PBEsol predicts that Rh2Sr in #227 has an a-axis length of 7.627 Å, a density of 8.785 g/cm³ and an average distance from each atom to its closest neighbor of 2.852 Å. In the lab, it shows a = 7.695 Å (MgCu2 type, sintered under argon) and a density of 8.605 g/cm³ (Cu2Mg type (C15)).
optB88-vdW predicts that NaSb in #194 (initialized in the NiAs-type phase) has a V/N of 29.4 Å^3/atom. Experiment gives NaSb (P21/c) a volume of 29.80 Å³/atom (diffraction).
r2SCAN gives SnHf3O8 in #115 a V/N of 11.1 Å^3/atom.
PBEsol predicts that a two-dimensional (2D) nanosheet of tin monosulfide (lattice parameters set to PbS values) has an ionization potential (IP) of 4.65 eV.
PBEsol gives rock-salt aluminum nitride (at 10 gigapascals) a density of 4.230 g/cm³, an average distance from each atom to its closest neighbor of 2.004 Å and a minimum distance from Al to any other atom of 2.004 Å. When AlN (hexagonal, P63mc) at ambient pressure is measured, the density is 3.255 g/cm³ (298 K).
r²SCAN+rVV10 gives YbMnO2 in R-3m (remark: not the ground state; 4f moments left out) a largest single-site spin moment (m_max) of 4.512 μ_B.
PBE predicts that BiSbO2Te2 in #65 (at 4.5 gigapascals) has a mean density of states in a window of roughly ±0.2 eV centred on E_F of 0.331 states/eV per atom.
PBE gives VScB4 in #47 a V/N of 8.8 Å^3/atom.
r2SCAN gives Zn2HgCdS4 in #156 (-2% equibiaxial strain in (0001)) an E(ε) − E(0) of 6.566 meV per atom and a mean biaxial stress (tension positive) of -2.264 GPa.
PBE predicts that Zn4RbAs3 in #123 (+0.75% equibiaxial strain in (001)) has an ε_zz (z normal to the (001) plane) of -0.539 %.
PBEsol predicts that ruthenium diselenide in #58 (-1.6% [010] uniaxial strain) (remark: doubtful) has a static dielectric constant ε_0 of 25.7.
SevenNet-l3i5 (machine-learned potential) gives TaGaC2 in #186 a VRH shear modulus G of 59.15 GPa, a Young's modulus (Voigt–Reuss–Hill average) of 164.2 GPa, an elastic constant C11 of 358.1 GPa, an elastic constant C12 of 234.7 GPa, an elastic constant C13 of 199.6 GPa and an elastic constant C33 of 262.5 GPa.
LDA predicts that a sheet of PbTe (on the lattice of SnTe) (remark: without LO-TO splitting) has a top zone-centre optical mode of 127 1/cm.
SevenNet-l3i5 (machine-learned potential) gives GeSi2O6 in #21 (+3% equibiaxial strain in (010), other strain components zero) an E(ε) − E(0) of 22.50 meV per atom and a mean biaxial stress (tension positive) of 7.729 GPa.
PBEsol gives SnSi4C5 in I-4m2 a m_e* of 0.29 m₀.
GFN1-xTB (tight binding) gives In5GaN6 in #156 (+2.4% [0001] uniaxial strain) a V/N of 16.7 Å^3/atom.